{"formula": "SnTi₂O₅", "sg": "#12", "xc": "r2SCAN+rVV10", "ρ [g/cm^3]": 4.84, "ΔE vs. competing phases [meV atom⁻¹]": 132, "cohesive energy of the solid [eV/atom]": 6.21}
{"formula": "Cu₅P₂", "sg": "#72", "case": "spin polarization neglected", "xc": "r2SCAN+rVV10", "volume [Å³/atom]": 12}
{"formula": "SrCoMnN2", "sg": "Cc", "xc": "r2SCAN meta-GGA", "computed band-gap energy [eV]": 0.1}
{"formula": "CaMo4Au2", "sg": "R-3m", "xc": "r2SCAN meta-GGA", "volume [Å³/atom]": 19}
{"formula": "Ni₂Hf₆B", "sg": "#189", "case": "spin polarization neglected", "xc": "r2SCAN meta-GGA", "volume [Å³/atom]": 17}
{"formula": "Ti2O3(SO4)", "sg": "P2/c", "xc": "r2SCAN+rVV10", "magnetic moment [μB per atom]": 0.0}
{"formula": "Ru₂SiO₆", "sg": "#113", "xc": "r2SCAN meta-GGA", "largest local moment [μ_B]": 0.95, "saturation magnetization [T]": 0.00, "Fermi-level spin polarization magnitude [%]": 0.00}
{"formula": "ThHgSe₄", "sg": "#2", "xc": "r2SCAN+rVV10", "volume [Å³/atom]": 28}
{"formula": "RuB₃", "sg": "#147", "case": "spin polarization neglected", "xc": "r2SCAN meta-GGA", "volume [Å³/atom]": 9}
{"formula": "Sc₂Sr₂O₅", "sg": "#164", "xc": "r2SCAN meta-GGA", "volume [Å³/atom]": 13}
{"formula": "Ga₄Mg₄Rb₃NOF₂₄(11-2) surface", "sg": "#8", "xc": "r2SCAN meta-GGA", "remark": "perhaps lowered by a distortion", "γ_surf [J m⁻²]": 0.5}
{"formula": "Al₃Au₂Si₅", "sg": "#15", "xc": "r2SCAN meta-GGA", "magnetic moment [μB per atom]": 0.0}
{"formula": "monoclinic wolframite-type WCuO₄", "xc": "r2SCAN+U+rVV10", "volume [Å³/atom]": 11, "observed": "WCuO4 (P-1): volume = 11.02 Å³/atom (diffraction)"}
{"formula": "Zn₂Ge₄(NH₃)₄(CH₃)₄SeS₇", "sg": "#1", "xc": "HSE06 hybrid DFT", "E_form [eV/atom]": -0.4}
{"formula": "BiInSe2", "sg": "R-3m", "xc": "r2SCAN+rVV10", "magnetic moment [μB per atom]": 0.0}
{"formula": "NiCuKF₆", "sg": "#216", "xc": "HSE06 hybrid DFT", "computed band-gap energy [eV]": 2.2}
{"formula": "Be3Zn3P4", "sg": "Pmm2", "xc": "r2SCAN meta-GGA", "E_form [eV/atom]": -0.3}
{"formula": "VInO₄", "sg": "#50", "xc": "r2SCAN meta-GGA", "magnetic moment [μB per atom]": 0.0}
{"formula": "Ta₄Cu₂O₁₁", "sg": "#15", "xc": "HSE06 hybrid DFT", "computed smallest direct gap [eV]": 2.77}
{"formula": "MoV₂O₇", "sg": "#14", "xc": "r2SCAN+U+rVV10", "ρ [g/cm^3]": 4.86, "ΔE vs. competing phases [meV atom⁻¹]": 35}
{"formula": "K2CoO3", "sg": "Cmcm", "xc": "HSE06 hybrid DFT", "computed band-gap energy [eV]": 3.1}
{"formula": "RhFeO₃", "sg": "#194", "xc": "PBE0", "magnetic moment [μB per atom]": 0.0}
{"formula": "ZrCu₃O₄", "sg": "#2", "xc": "r2SCAN meta-GGA", "volume [Å³/atom]": 11}
{"formula": "V₂TiO₆", "sg": "#11", "xc": "r2SCAN meta-GGA", "bulk modulus B0 [GPa]": 204}
{"formula": "Zr2Ta2Mn3", "sg": "P6/mmm", "case": "double counting: fixed, kelvin: 600", "xc": "r2SCAN+DMFT at 600 K with a fixed double counting", "spectral weight on magnetic ions normalised to the total at the poorer edge of the DMFT energy gap, assigned 0 if there is no gap or a broad band sets it [%]": 0.00}
{"formula": "Fe₄AgF₁₄", "sg": "#2", "xc": "r2SCAN+U", "remark": "not an altermagnet", "degree of spin polarisation of a current flowing in the best direction [%]": 0.00, "largest altermagnetic band splitting [eV]": 0.00, "average altermagnetic spin splitting [eV]": 0.000}
{"formula": "HoMnPS", "sg": "P21/c", "xc": "r2SCAN+rVV10", "remark": "4f moments left out", "largest local moment [μ_B]": 3.69, "saturation magnetization [T]": 0.00, "E(lowest non-FM order) − E(FM) [meV per magnetic atom]": -339}
{"formula": "Li5N", "sg": "C2/c", "xc": "r2SCAN meta-GGA", "ρ [g/cm^3]": 0.84, "ΔE vs. competing phases [meV atom⁻¹]": 37, "cohesive energy of the solid [eV/atom]": 2.37, "DOS(EF) [per eV per atom]": 0.26}
{"formula": "ZrN", "sg": "#194", "case": "spin polarization neglected", "xc": "r2SCAN meta-GGA", "E_form [eV/atom]": -1.8, "observed": "ZrN (Fm-3m): formation enthalpy = -365.5 kJ/mol (298 K)"}
{"formula": "Cr4Nb5O18", "sg": "P42nm", "xc": "r2SCAN+U", "computed band-gap energy [eV]": 0.0}
{"formula": "Al₅Rh₆Co₅", "sg": "#51", "xc": "DFT (PBEsol)", "rigidity modulus [GPa]": 113, "elastic modulus (E) [GPa]": 289}
{"formula": "Mo₃Fe₄O₁₅", "sg": "#143", "xc": "r2SCAN+U", "remark": "the magnetic order is undecided", "magnetic moment [μB per atom]": 0.0}